DFT results

We ran GGA-PBEsol on PdPtNi6 (P4/mmm) (+1.12% shear strain between [001] and [110]) and found that its magnetic moment is 0.61 Bohr magnetons per atom.
When hafnium(IV) carbide (P3m1) is calculated with optB88-vdW, the average volume per atom is 14.5 A^3/atom.
We ran r²SCAN on MoTi3CN (Imm2) (-1.5% axial strain in the [010] direction) and found that its average volume per atom is 12.7 A^3/atom.
When Al2Cu2Ag (R3m) is calculated with GGA-PBEsol, the average volume per atom is 14.1 A^3/atom.
When Ga3AlAs3Sb (Pmm2) is calculated with GFN1-xTB (tight binding) (remark: without LO-TO splitting), the highest Γ-point phonon frequency is 349 cm^-1.
We ran GGA-PBEsol on moissanite-6H (carborundum) and found that its average volume per atom is 10.4 A^3/atom. Measurements on it find a volume of 10.36 Å³/atom (6-layer polytype, diffraction).
We ran rigid-ion Morse (force field) on BST 50/50 (Fm-3m) (biaxially strained by -0.75% in the (001) plane) and found that its average volume per atom is 12.4 A^3/atom.
We ran revPBE+D3 on Zn2MgO3 (P3m1) and found that its calculated minimum direct energy gap is 1.319 eV. Experiment gives Zn2MgO3 (alloy, P63mc) a band gap of 3.99 eV (film, optical transmission).
We ran GW (G0W0 from PBE) on Na3Cl2Br (P-6m2) and found that its calculated minimum direct energy gap is 6.467 eV.
When Fe3Ni4 (C2/m) (-3% biaxial strain in the (100) plane) is calculated with EAM (force field), the elastic strain energy is 27.88 meV per atom and the mean in-plane stress (negative in compression) is -14.78 GPa.
When Cd4STe2Se (Pmm2) is calculated with LDA, the harmonic average of the effective mass of holes over crystal directions is 0.120 mₑ.
We ran vdW-DF-C09 on NbTaN2 (P3m1) and found that its formation enthalpy is -1.16 eV atom⁻¹.